Computed values

Calculations on a parallel bilayer of Bi2Se3 on InSe in AbbA BcAbC stacking (sites labeled bottom to top, uppercase for anions and lowercase for cations, strained to the same lattice parameter) with r2SCAN+rVV10 (remark: not checked against measurements) yield a vacuum-aligned VBM (upper-side vacuum as zero, at 0.12 of the Γ-to-K path) of -5.859 eV, a layer-resolved VBM weight (layer 1, numbered bottom to top) of 58 %, a layer-resolved VBM weight (layer 2, numbered bottom to top) of 42 %, a Γ-valley conduction band edge E_c relative to the vacuum level on the upper side of -4.796 eV, a CBM weight on layer 1 from the bottom of 7 % and a CBM weight on layer 2 from the bottom of 93 %. With r2SCAN+rVV10//rev-vdW-DF2, we obtain for the splitting of surface-bound Al(C₂H₅)₂(acac) into Al(C₂H₅)₂ and acac adsorbates on the RhAl(110) surface terminated by aluminum and rhodium (acac: acetylacetonate) (remark: the same calculation in rev-vdW-DF2 missed its lab check; only an estimate, as no saddle converged) a forward barrier E_a,fwd, referenced to the adsorbed reactant of 1.31 eV and a transition-state energy referenced to the vapour-phase reactant of -0.68 eV. Calculations on Y₅Ge₃C in #193 (structure optimized with r2SCAN) with HSE06 + Boltzmann transport with a constant relaxation time (remark: the same calculation in r2SCAN missed its lab check on Hall coefficients for a constant mean free path; so anisotropic that a polycrystal's value can lie far from the mean) yield an ordinary Hall coefficient for B ∥ a and ω_cτ ≪ 1 at 295 K (R_H < 0 for electrons) of 6.54 ×10⁻¹⁰ m³/C, an ordinary Hall resistivity per unit field ρ_H/B at 295 K for weak B along c (negative for electron-like conduction) of -47.9 ×10⁻¹⁰ m³/C and an ordinary ⟨R_H⟩ (295 K, B → 0, orientation average) of -11.6 ×10⁻¹⁰ m³/C. Calculations on the reaction AlCH3(g) + H* → AlH(CH3)* (insertion in a surface bond) at a surface Si atom at a step's edge on H-covered 4H-SiC(000-1) with bilayer steps (2.62 nm² cell) with ωB97M-V//r2SCAN+rVV10 (remark: not checked against measurements) yield a ΔE‡ (from the adsorbed state) of 1.51 eV, an E_TS relative to separated reactants of 1.06 eV and a reverse barrier height E_b,rev of 2.10 eV. Calculations on the unimolecular decomposition of TiF₃(g) to TiF₂(g) and F(g) with ωB97M-V//ωB97X-D3(BJ) (remark: not checked against measurements) yield a dissociation energy at 0 K of 6.29 eV. With RPBE on r2SCAN geometries, we obtain for Zn on Ti's site in TiAl3 in I4/mmm (rich limits set by the pure elements or spontaneous vacancies, ignoring other compounds) (remark: not checked against measurements) a solution energy of Zn under Ti-rich conditions, relative to bulk Zn of 2.25 eV and a solution energy of Zn under Al-rich conditions, relative to bulk Zn of 0.70 eV. With transition-state theory on rev-vdW-DF2//r2SCAN+rVV10, we obtain for the reaction Hf(NO3)4 → HfN4O12* (with its ring open) at a full inhibitor layer of bis(dimethylamino)dimethylsilane (bound by SiMe2(NMe2)2 → SiC6H17N2* + ½ H2; 1.9 per nm²) on bare Ru(0001) (1.57 nm² cell, gas at 10 Pa) (remark: not checked against measurements; the inhibitors move aside, over an unknown barrier; with estimated vibrations) a k_B T² d ln k/dT for the reaction from the adsorbed state at 250 °C of 0.26 eV, a log10 of the surface reaction rate constant relative to the adsorbed state, k in s⁻¹, T = 250 °C of 10.6, a log10 k_r (reverse reaction, k_r in s⁻¹) at 250 °C of 1.4 and a log10 of the reaction probability per impingement at T = 250 °C of 0.0. Calculations on the removal of one surface atom as SF4(g) on MoS₂ monolayer with an F adatom density of 2.9 nm⁻² (surface area of 1.40 nm² per cell) with HSE06//r2SCAN+rVV10 (remark: not checked against measurements; a rebuilt layer, which a real surface needn't reach; an upper bound) yield a removal energy of the most easily removed site found, with surface species providing any ligands of 7.17 eV. With RPBE//rev-vdW-DF2, we obtain for adsorbed BHI₂ on Cu(111) (remark: the same calculation in rev-vdW-DF2 missed its lab check; some starts fell apart, so it may be short-lived) an adsorption energy ΔE_ads (exothermic negative) of 0.34 eV and a ΔE_f (vs. HI(g), BH₃(g), H₂(g)) of -0.81 eV. Calculations on TiCl₄/TiN(111) (Ti-terminated, clean) (not dissociated, surface concentration 1.08E14 cm-2) with r2SCAN+rVV10 (remark: partly dissociated, with a bond stretched by over 18%; may include a change of the slab's magnetic state; the slab's magnetism is unchecked; the slab's magnetism is probably much exaggerated; at best metastable, as a reacted form is lower in r2SCAN+rVV10) yield a total Bader charge summed over the adsorbate atoms, net of nuclear charge of -2.56 e, an adsorbate-induced work function change of -1.01 eV and an absolute Hirshfeld spin moment of the adsorbate of 1.39 μB. Calculations on interstitial Cr in zinc-blende InP in F-43m with HSE06 (remark: a lower state may be missing; a further charge may be stable; this method missed its lab check) yield a minimum stable charge state of 0.00 e. Calculations on the gas-phase reaction cyclo[C(CH3)CH2CH2CH2CH2CH] → cyclo[C(CH3)CHCH2CH2CHCH] + H2 with transition-state theory on PBE0-D3(BJ) with Lindemann falloff (remark: the same calculation in ωB97M-V missed its lab check on main-group rates) yield a log10 k (s⁻¹) at 300 °C in 100 Pa N₂ of -9.8. Calculations on rock salt-type AlN:Er (50% of cations) (σ = 0, single SQS configuration, Al₂₄Er₂₄N₄₈) with r2SCAN+rVV10 (remark: not checked against measurements) yield a unit-cell parameter a of 4.550 Å. With optB88-vdW//r2SCAN+rVV10, we obtain for the reaction Si-H* + Ru(cymene)(chd) → Si-Ru(cymene)(chd·H)* (Ru(cymene)(chd) = (1,3-cyclohexadiene)(p-cymene)ruthenium) on Si(100)-(2×1) with two H per dimer, one on each dimer atom (A = 1.18 nm² per cell) (remark: not checked against measurements; the path runs on past a lower product) a reaction energy from the separated reactants to the adsorbed products of -0.85 eV. With PBE0-D3(BJ)/SMD//B3LYP-D4 with no outer waters, we obtain for the aqueous half-reaction [MoOF4(OH)]²⁻ + H⁺ + e⁻ ⇌ [MoF4(OH)2]²⁻ (remark: the same calculation in ωB97M-V/SMD missed its lab check; the method's mean absolute error on like measurements is 0.38 V) a standard reduction potential E° versus the standard hydrogen electrode of -0.31 V. Calculations on the reaction H2O* + Br* → HBr* + OH* on Si-terminated hexagonal MoSi2(10-11) with harmonic transition-state theory on RPBE//rev-vdW-DF2 yield a base-10 logarithm of the per-site reverse rate constant in s⁻¹ at 300 °C and unit coverages of 9.5. With scalar-relativistic CCSD(T), we obtain for an isolated pair of neutral Li and K atoms (lowest electronic state found, relative to the separate atoms) (remark: not checked against measurements) a two-body interaction energy at 0.6 Å separation of 117.7 eV, a two-body interaction energy at 0.7 Å separation of 78.98 eV, a two-body interaction energy at 0.8 Å separation of 55.04 eV, a two-body interaction energy at 0.9 Å separation of 38.34 eV, a two-body interaction energy at 1 Å separation of 26.40 eV and a two-body interaction energy at 1.1 Å separation of 18.07 eV. Calculations on butanethiol adsorbed on bare CoSi2(111), ending in a Si-Co-Si trilayer (1.10 nm² cell) with r2SCAN+rVV10 (remark: not checked against measurements) yield a molecular adsorption energy (negative if bound) of -1.29 eV. Calculations on gas-phase dissociative attachment (e + Ir(CO)(N₂) → N₂ + Ir(CO)⁻) with B2GP-PLYP-D3(BJ)//ωB97X-D3(BJ) (remark: not checked against measurements; includes a large, rough spin-orbit shift) yield an E_th (thermochemical, 0 K) of -0.30 eV. With r2SCAN, we obtain for a Ga atom (bonded to 4 O; 2.68 Å from the defect) at an O vacancy holding two H (charge +2; as one H on metal and a hydroxyl; the missing O was bonded to 3 In and 1 Zn; nearest metals In at 2.1 Å, In at 2.1 Å, In at 2.6 Å, Zn at 2.7 Å and Ga at 3.2 Å) in a-InGaZnO₄ (cooling rate 3 K/ps) (remark: such values missed their lab check; a learned potential made the glass) a ⁷¹Ga NMR quadrupolar coupling parameter C_Q of 19.3 MHz and an EFG asymmetry parameter η of 0.66. Calculations on one adsorbed H atom on an Ni(100) substrate with r2SCAN+rVV10 (remark: this method missed its lab check on barriers) yield a lowest-barrier direction's hop activation energy of 0.082 eV. With scalar-relativistic LDA, we obtain for an isolated pair of neutral K and Mo atoms (lowest electronic state found, relative to the separate atoms) (remark: not checked against measurements) a two-body interaction energy at 0.25 Å separation of 8507.3 eV, a two-body interaction energy at 0.3 Å separation of 5623.2 eV, a two-body interaction energy at 0.35 Å separation of 3906.4 eV, a two-body interaction energy at 0.4 Å separation of 2704.5 eV, a two-body interaction energy at 0.45 Å separation of 1931.7 eV and a two-body interaction energy at 0.5 Å separation of 1423.9 eV. Calculations on the reaction OH(surface) + 1/2 F2(g) → F(surface) + 1/2 O2(g) + 1/2 H2(g) on slab of GaN(0001) passivated with OH on ¾ of its uppermost Ga atoms and H₂O on the remaining ¼, after one-for-one replacement of OH by F to a coverage of 8.6 F/nm² (surface area of 1.05 nm² per cell) with rev-vdW-DF2//r2SCAN+rVV10 (remark: not checked against measurements; the polar slab has an unscreened field; the starting surface has a lower form) yield a mean reaction energy between zero coverage and this coverage of -0.46 eV. Calculations on 2H-WS₂ (space group P63/mmc) with P replacing 1% of the S atoms (3.7×10²⁰ cm⁻³) (layered bulk, neutral dopants in a periodic supercell, undoped r2SCAN+rVV10 lattice parameters, without SOC) with r2SCAN on r2SCAN+rVV10 geometries (remark: not checked against measurements) yield an energy of the conduction valley at 0.25 of the way from K to H relative to the band edge (undoped host) of 0.169 eV and a change on doping in the energy of the conduction valley at 0.25 of the way from K to H relative to the band edge of -0.003 eV. In the lab, Ta5N6 (P63/mcm) shows a bulk modulus of 287 GPa (powder, synchrotron XRD in a diamond anvil cell to 41 GPa). Calculations on Ta₅N₆ in #193 with r2SCAN yield a bulk modulus B_0 of 306 GPa. Calculations on a surface O atom (bonded to H and 2 Hf, and to Mo of the adsorbate; donating an H bond to O; 0.5 Å below the adsorbate-free surface's top heavy atom) beside the adsorbed product of the step Mo(CO)6 → Mo(CO)5* + CO on hydroxylated monoclinic HfO₂(-111) surface (2.3 terminal OH/nm², 2.3 bridging OH/nm²) (at a coverage of 0.76/nm²) with PBEsol ΔSCF on r2SCAN+rVV10 geometries (remark: its lab check passed, but had no case like this; the product may have lower forms) yield a BE(O 1s) relative to E_vac of the surface prior to adsorption (single-line experimental calibration) of 536.56 eV and an O 1s binding energy shift relative to the substrate peak of 1.21 eV. Calculations on Sr on Al's site in alpha-Al2O3 in R-3c (charge -1, Sr relaxed off the site, no free-carrier scattering, 1e20 defects/cm³, averaged over directions) with r2SCAN + T-matrix and Boltzmann transport (remark: this method missed its lab check on dopants that give free carriers; the defect's scattering is probably a little low) yield a phononic thermal conductivity k_ph at 200 K of 44.8 W/(m·K), a phononic thermal conductivity k_ph at 400 K of 20.9 W/(m·K) and a phononic thermal conductivity k_ph at 600 K of 14.4 W/(m·K). With r2SCAN+rVV10//rev-vdW-DF2, we obtain for the reaction Ta(N(CH3)2)5(g) + 3/2 [AlH(CH3)2]3(g) → Al3Ta(s) + 3/2 Al(CH3)3(g) + 5 CH3NCH2(g) + 5/2 H2(g) + 9/2 CH4(g) (remark: this method missed its lab check, putting depositions too far uphill) a reaction energy (electronic) of 5.17 eV, a Δ_rG at 200 °C, p_i = 1 bar for every gas of -2.72 eV, a Δ_rG at 300 °C, p_i = 1 bar for every gas of -4.21 eV and a Δ_rG at 400 °C, p_i = 1 bar for every gas of -5.68 eV. With HSE06 ΔSCF, we obtain for a Si atom (bonded to 1 H at 1.48 Å and 3 Si at 2.34 to 2.38 Å; 0.6 Å into the Si from the interface) in a stack of HfSiO4 on Si(001) (remark: atoms' shifts narrowly missed their lab check; one small model of the interface; the frozen core made Si's shifts 12% too large in test molecules) a Si 2p binding energy shift relative to the average inside the Si layer of -0.03 eV. Calculations on the Σ55 (756)[11-2] symmetric tilt grain boundary in bcc Mo with LAK + Landauer transport (remark: the same calculation in r2SCAN missed its lab check) yield a specific resistance (resistance × area) of 0.824 fΩ m², a mean electron reflection probability of 48.9 % and a Landauer conductance per unit area of 0.5932 ×10¹⁵ S/m². With ωB97M-V/SMD//B3LYP-D4, we obtain for the aqueous cleavage of the Si-O bond of SiF3-OSO2OH (a cluster model of SiO2 in sulfuric acid) by H3PO4 (extra explicit waters: 3, etchant: 1 M, mechanism: associative) (remark: this method missed its lab check; the change with temperature is unreliable) a Gibbs free energy barrier at 80 °C (largest rise from the reactants or any preceding minimum) of 36.5 kJ mol⁻¹, a decadic logarithm of the Eyring–Polanyi rate per bond in s⁻¹ at 80 °C with etchant at 1 mol dm⁻³ of 7.5, a Gibbs free energy barrier at 160 °C (largest rise from the reactants or any preceding minimum) of 35.5 kJ mol⁻¹ and a decadic logarithm of the Eyring–Polanyi rate per bond in s⁻¹ at 160 °C with etchant at 1 mol dm⁻³ of 8.7. Calculations on the gas-phase reaction Co(CO)3 → Co(CO)2 + CO with a collision-limit estimate on PBE0-D3(BJ) (remark: not checked against measurements) yield a log10 of an upper bound on the high-pressure rate constant in s⁻¹ at 200 °C of 2.3, a log10 of an upper bound on the high-pressure rate constant in s⁻¹ at 300 °C of 4.9 and a log10 of an upper bound on the high-pressure rate constant in s⁻¹ at 400 °C of 6.7.